{"formula": "TlGaSSe", "sg": "P3m1", "case": "+2.25% uniaxial strain along [1-100]", "xc": "HSE06+D3", "calculated band gap [eV]": 0.78}
{"formula": "ZrAl2", "sg": "P6222", "case": "on the lattice of ZrSi2", "xc": "HSE06", "calculated band gap [eV]": 0.00, "experiment": "unstrained ZrAl2 (P63/mmc): band gap 0 eV (a metal, no gap)"}
{"formula": "Ag4SnSiS6", "sg": "Cm", "case": "+3% shear strain between [100] and [010]", "xc": "HISS", "calculated band gap [eV]": 1.50}
{"formula": "GdSnO", "sg": "P4/nmm", "xc": "r²SCAN", "calculated band gap [eV]": 0.00}
{"formula": "Li2UO3", "sg": "C2/m", "xc": "PBEsol", "remark": "doubtful", "calculated band gap [eV]": 0.00}
{"formula": "SrGe2I6", "sg": "C2/m", "case": "+1% biaxial strain in the (001) plane", "xc": "B3LYP", "calculated band gap [eV]": 3.35}
{"formula": "RhAl2", "sg": "I4/mmm", "xc": "r²SCAN", "calculated band gap [eV]": 0.00}
{"formula": "Sr4CaSnS6", "sg": "C2/m", "xc": "PBEsol+D3", "calculated band gap [eV]": 2.17}
{"formula": "VRh", "sg": "P4/mmm", "case": "+2% uniaxial strain along [100]", "xc": "LDA", "calculated band gap [eV]": 0.00}
{"formula": "CaMg3Hf4Co6", "sg": "Pm", "xc": "r²SCAN", "calculated band gap [eV]": 0.00}
{"formula": "wolframite-type MgWO4", "sg": "P2/c", "case": "-1% uniaxial strain along [010]", "xc": "SCAN", "calculated band gap [eV]": 3.75, "experiment": "unstrained MgWO4 (P2/c): band gap 4.95 eV (77 K, excitation threshold of thermally stimulated luminescence)"}
{"formula": "SbTeCl", "case": "sheet", "xc": "PBEsol", "calculated band gap [eV]": 1.58}
{"formula": "C5H4N2O3Se2", "sg": "P-1", "case": "on the lattice of C5H4N2O3S2", "xc": "HSE06+D3", "calculated band gap [eV]": 2.99}
{"formula": "bcc Sn", "sg": "Im-3m", "xc": "HSE03", "calculated band gap [eV]": 0.00, "experiment": "Sn (α, Fd-3m): band gap 0.0 eV (0 K)"}
{"formula": "Ge2Al2S5", "sg": "P-3m1", "xc": "OFR2", "calculated band gap [eV]": 0.00}
{"formula": "Cs2Cu2HfTe4", "sg": "C222", "xc": "rSCAN", "calculated band gap [eV]": 1.15}